Q: What does DFT-HSE06 give for Zr$_{2}$FeIr$_{2}$CoAl$_{2}$ (space group P$\bar{4}$m2, tetragonal) (uniaxially strained by +1.5% along [001])?
A: The magnetization M is 0.12 μ_B/atom.

Task: estimate the BEEF-vdW result for PbRhF$_{6}$ (space group R$\bar{3}$m, rhombohedral).
Answer: magnetization M 0.12 μ_B/atom

Task: estimate the OFR2 result for HfZr2VN4 (space group C2) (spins ferromagnetic).
Answer: magnetization M 0.24 μ_B/atom

Task: estimate the DFT-PBEsol result for Rh5Co (space group P2/m) (spins parallel) (remark: doubtful).
Answer: magnetization M 0.34 μ_B/atom

Q: What does DFT-PBEsol give for CrGa (space group Pm-3m) (+0.8% uniaxial strain along [111])?
A: The magnetization M is 0.00 μ_B/atom.

Task: estimate the rVV10 result for C$_{30}$H$_{15}$IN$_{9}$ (space group P1, triclinic) (under 2 GPa).
Answer: magnetization M 0.00 μ_B/atom

Task: estimate the DFT-HSE06 result for CrAu3 (space group Pm-3m) (-2% biaxial strain in the (001) plane).
Answer: magnetization M 1.18 μ_B/atom

Q: What does DFT (LDA) give for VMnCoPd (space group Pmmm, orthorhombic) (same cell size and shape as VMnCoNi)?
A: The magnetization M is 0.24 μ_B/atom.

Experiment gives unstrained MnFeCoNi (fcc, Fm-3m) a saturation moment per atom of 0.19 μB (as-cast, not at 0 K).
Q: What does DFT-r2SCAN give for MnFeCoNi (space group R3m) (+4.5% biaxial strain in the (0001) plane, other dimensions held)?
A: The magnetization M is 2.20 μ_B/atom.

Q: What does vdW-DF2 give for NiCo$_{6}$Ge (space group P$\bar{6}$m2, hexagonal) (+1.5% (0001) biaxial strain, out-of-plane dimension fixed)?
A: The magnetization M is 1.18 μ_B/atom.

Task: estimate the HSEsol result for Gd$_{2}$CuPtAl$_{8}$Ge$_{4}$ (space group C2/m, monoclinic).
Answer: magnetization M 0.89 μ_B/atom

Task: estimate the HSE12s result for Fe$_{2}$V$_{2}$O$_{7}$ (space group C2/c, monoclinic).
Answer: magnetization M 0.73 μ_B/atom

Task: estimate the DFT-PBEsol result for SrMnIn$_{3}$ (space group Pm$\bar{3}$m, cubic) (uniaxially strained by +1% along [001]).
Answer: magnetization M 0.00 μ_B/atom

Task: estimate the DFT-PBEsol result for Ba3Ni2O5 (space group Cmmm) (on the lattice of Sr3Ni2O5).
Answer: magnetization M 0.05 μ_B/atom

Task: estimate the HSE06+D3(BJ) result for VW3Se7Te (space group P3m1).
Answer: magnetization M 0.08 μ_B/atom

Task: estimate the HISS result for ZrMn$_{6}$GaPb$_{5}$ (space group P$\bar{6}$m2, hexagonal) (remark: not the ground state).
Answer: magnetization M 1.75 μ_B/atom

Q: What does WC give for TiOsFeAl (space group F$\bar{4}$3m, cubic) (biaxially strained by +3.6% in the (001) plane)?
A: The magnetization M is 0.22 μ_B/atom.

Task: estimate the DFT-PBEsol result for MnAl$_{2}$Ga (space group P6$_{3}$/mmc, hexagonal) (90° spin spiral).
Answer: magnetization M 0.00 μ_B/atom

Task: estimate the DFT-HSE06 result for Li$_{2}$NiBr$_{5}$ (space group Cm, monoclinic) (biaxially strained by -0.8% in the (010) plane).
Answer: magnetization M 0.00 μ_B/atom

Q: What does DFT-PBEsol give for Hf$_{2}$FeIr$_{3}$ (space group Cmmm, orthorhombic) (uniaxially strained by +1.5% along [001])?
A: The magnetization M is 0.32 μ_B/atom.

Task: estimate the DFT-PBEsol result for GdCuSTe (space group R$\bar{3}$m, rhombohedral) (uniaxially strained by -1% along [0001]).
Answer: magnetization M 1.75 μ_B/atom

Q: What does r²SCAN+rVV10 give for NbVS$_{2}$Se$_{2}$ (space group P$\bar{3}$m1, trigonal) (antiferromagnetic order between adjacent (0001) planes)?
A: The magnetization M is 0.00 μ_B/atom.

Task: estimate the vdW-DF-C09 result for V$_{2}$CrS$_{4}$Se$_{2}$ (space group P3m1, trigonal) (biaxially strained by +2.25% in the (0001) plane).
Answer: magnetization M 0.16 μ_B/atom

Experiment gives FePt6Cu (alloy, Pm-3m) a saturation moment per atom of 0.5125 μB (5 K, SQUID magnetization at 5 T).
Task: estimate the DFT-r2SCAN result for FePt6Cu (space group I4/mmm).
Answer: magnetization M 0.00 μ_B/atom